Computed values

Compound	Space group	System	Functional	V/N [Å³/atom]	expt.
Lu$_{2}$YF$_{3}$Br$_{6}$	C2/m	uniaxially strained by +1% along [001]	PET-OMAD-S+D3(BJ) (machine-learned potential)	26.1	-
La2YLuO6	P-6m2	-	r2SCAN	20.3	-
ZnLi$_{2}$SiS$_{2}$Se$_{2}$	C2	-	HSE06	20.8	-
Al$_{2}$AsSb	I$\bar{4}$2d	(001) in-plane biaxial strain of +1.2%	PBEsol	26.2	-
Sc$_{2}$S$_{2}$BrI	Pmm2	-	r²SCAN+D3(BJ)	27.4	-
9R-ZnS	R3m	-	PET-OMAD-S (machine-learned potential)	19.2	ZnS (8-layer polytype, P63mc): volume 19.71 Å³/atom (diffraction)
monoclinic ordered InSbSe0.5S0.5Te2	P2/m	-	HSE06+D3(BJ)	27.4	-
CdHgC$_{4}$N$_{4}$S$_{4}$	I$\bar{4}$	uniaxially strained by +1.5% along [100]	LDA	18.0	-
Pt$_{3}$CoSi$_{8}$	Cmmm	-	PBEsol	15.0	-
HfPd2P2	P-3m1	-	HSE06	16.4	-
K2Li2SeTe	P4mm	-	AM05	27.1	-
Al$_{2}$GaP$_{2}$As	I$\bar{4}$m2	uniaxially strained by +4.5% along [110]	r2SCAN	21.5	-
In$_{2}$MgSe$_{4}$	Fd$\bar{3}$m	-	PBEsol	25.7	-
open-framework Si (Si24)	Cmcm	-1% biaxial strain in the (010) plane	r2SCAN	21.4	unstrained Si (Fd-3m): volume 20.02 Å³/atom (298 K, diffraction)
wurtsalt ZrZnN$_{2}$	-	at 2.5 gigapascals	r2SCAN	12.2	-
BiCo$_{4}$In$_{4}$Sb$_{3}$	P$\bar{4}$3m	-	r2SCAN	19.8	-
SiN$_{2}$	Pa$\bar{3}$	uniaxially strained by +1% along [110]	r2SCAN	7.4	-
SnHgS2	P3m1	-	PBEsol	26.4	-
Ca2La2Ag2SeS5	Cm	-	SevenNet-0 (machine-learned potential)	24.6	-
Ga$_{3}$Tl$_{3}$SeS$_{2}$Te$_{3}$	P1	at 2 gigapascals	r²SCAN+D3(BJ)	25.8	-
rhombohedral Al$_{4}$C$_{3}$	-	uniaxially strained by -0.5% along [1$\bar{1}$00]	PBEsol	11.4	unstrained Al4C3 (R-3m): volume 11.42 Å³/atom (diffraction)
Al$_{4}$AsS$_{3}$	I4/mmm	uniaxially strained by +1.2% along [001]	r²SCAN+rVV10	17.3	-
BaSiN$_{2}$	I$\bar{4}$2d	(110) in-plane biaxial strain of +0.8%	r2SCAN	14.5	unstrained BaSiN2 (Cmce): volume 15.09 Å³/atom (150 K, diffraction)
Si$_{3}$Ge$_{2}$Sn	I$\bar{4}$m2	at 1 gigapascals	r²SCAN+rVV10	22.7	-
AgCu$_{3}$Mg$_{2}$Ca$_{6}$	I4mm	-	BEEF-vdW	26.8	-
Hg$_{2}$Mg$_{4}$Te$_{3}$S$_{3}$	P1	-	r2SCAN	28.7	-
Ru2Ge	P-62m	-	PBEsol	14.1	-
PtIrW$_{2}$	I4/mmm	-	MACE-MPA-0 (machine-learned potential)	15.2	-
Y3GaN	Pm-3m	+0.8% uniaxial strain along [001]	PBEsol	20.8	-
NbSi$_{3}$CGe$_{3}$	Pmm2	-	SCAN	19.0	-
GaAsO4	I-4	-	PBEsol	16.4	GaAsO4 (P3121): volume 13.63 Å³/atom (293 K, diffraction)
In$_{2}$N	R$\bar{3}$m	-	vdW-DF-cx	17.6	-